According to HSE, trigonal Mg2Al2Te2S3 (P-3m1) has a calculated Eg of 3.08 eV.

According to r²SCAN, ThCr2Si2-type LaCo2Si2 (elements: metals) has a ΔE for the lowest-energy site swap of two unlike atoms of 2.46 eV.

According to HSEsol, monoclinic ordered Mg0.875Zn0.125Ga2Te2Se2 (C2) has a calculated energy gap including spin-orbit interaction of 2.09 eV, a calculated density of 4.94 g/cm^3 and an E_hull (compound itself excluded from the hull) of 31 meV atom⁻¹.

According to r²SCAN+rVV10, hexagonal Zr5Sn3O (P6_3/mcm) has an elongation of the Wulff shape of 1, a flatness of the minimum-surface-energy crystal shape of 1.16, a fractional area of the dominant set of symmetry-equivalent faces on the Wulff polyhedron of 38 %, a Wulff-shape surface energy Σγ_hkl A_hkl/ΣA_hkl of 1.74 J m-2, an energy of formation for a particle 5 nanometres in size of -0.932 eV/atom and an ECS sphericity of 0.97.

According to r²SCAN+rVV10, CaZnSe2 (Pmn21) has a calculated Eg of 2.02 eV.

At the r²SCAN level, Ta3B2 (P4/mbm) (species: CH4) shows a negative of the reaction energy for CH4 uptake of 1.11 eV per molecule and a relative mass taken up as CH4 in the first step of 0.70 %.

At the HSE level, orthorhombic ordered Sn0.5Ge0.5O2 (Cmmm) shows a calculated Eg of 2.93 eV.

According to r²SCAN, the (001) orthorhombic Zr3B4 surface (Immm) has a surface energy γ of 1.63 J m-2.

At the r²SCAN level, the (221) tetragonal Zr3Ge2 surface (P4/mbm) shows a surface energy γ of 1.85 J m-2.

At the HSE level, trigonal ordered Mg0.2Zn0.8Se (P3m1) shows a calculated direct band gap of 2.56 eV and a calculated energy gap including spin-orbit interaction of 2.42 eV.

According to r²SCAN+rVV10, orthorhombic Zn3MoN4 (Pmn2_1) has an atomic volume of 12.0 A^3/atom. In the lab, Zn3MoN4 (Pmn21) shows a volume of 12.33 Å³/atom (295 K, diffraction).

According to the study of adsorption in BEEF-vdW (on RPBE's structures), the (01-18) rhombohedral Zr4CN3 surface (R-3m) has a BEEF-vdW ensemble spread in ΔE_ads(CO) of 0.20 eV.

According to r²SCAN, the (10-10) surface of Sc2RuAl3 (P63/mmc) (remark: on (10−10), next to Sc) has an Ea(CH4* dissociation, r2SCAN) of 0.91 eV, a ΔE‡_diss from CH4(g) (r²SCAN) of 0.707 eV and a CH4 dissociation TS energy (r2SCAN) of 0.71 eV.

At the r²SCAN level, orthorhombic Pt31ZrS32 (Imm2) shows a max. atomic moment of 0.29 Bohr magnetons, a saturation magnetisation μ_0M_s of 0.00 T, a magnitude of the spin polarization at the Fermi level of 0.00 % and an energy gain of the FM state over the most stable alternative spin configuration of -10 meV per magnetic atom.

According to HSE, monoclinic Sr7CdTi12O32 (Cm) has a calculated Eg of 4.44 eV.

According to the study of a defect (r²SCAN, against HSE06's band edges), Pd on Si's site in 3C-SiC (F-43m) has a defect formation enthalpy at mid-gap EF under the growth conditions most favourable to the defect of 5.51 eV.

At the r²SCAN level, ThPtGa (P-62m) shows a net magnetic moment μ of 0.00 μB/atom.

According to r²SCAN+rVV10, mackinawite (FeS) (P4/nmm) has a calculated density of 3.97 g/cm^3, an E_hull (compound itself excluded from the hull) of -32 meV atom⁻¹ and a cohesive energy Ec of 4.53 eV/atom. When it is measured, the density is 4.3 g/cm³ (mackinawite, natural mineral, minor Ni, calculated from X-ray cell). When FeS (phase not stated) is measured, the cohesive energy is 4.1 eV per atom (heats of formation).

At the r²SCAN level, the (100) cubic V6CoNi surface (Pm-3) (spin-paired calculation) shows a surface energy γ of 3.09 J m-2.

At the HSE06+D3 level, the neutral V_S defect in monoclinic BaHoAgS3 (C2/m) (remark: 4f moments left out) shows a change in net magnetic moment per vacancy of 0.00 Bohr magnetons.

According to r²SCAN+rVV10, rhombohedral Ca2Zn6Al (R-3m) has an atomic volume of 17.8 A^3/atom.

At the r²SCAN level, the (0001) rhombohedral Pr2Rh3Ge surface (R-3m) shows a surface energy γ of 1.43 J m-2.

According to r²SCAN+rVV10, tetragonal LaCu2Ga2 (P4/nmm) has an elongation of the Wulff shape of 1, a flatness of the minimum-surface-energy crystal shape of 1.01, a fractional area of the dominant set of symmetry-equivalent faces on the Wulff polyhedron of 35 %, a Wulff-shape surface energy Σγ_hkl A_hkl/ΣA_hkl of 1.393 J m-2, an energy of formation for a particle 5 nanometres in size of -0.283 eV/atom and an ECS sphericity of 0.96.

At the r²SCAN0 level, cubic HfSnF6 (Fm-3m) shows a calculated direct band gap of 6.76 eV, a calculated density of 4.02 g/cm^3 and an E_hull (compound itself excluded from the hull) of 84 meV atom⁻¹.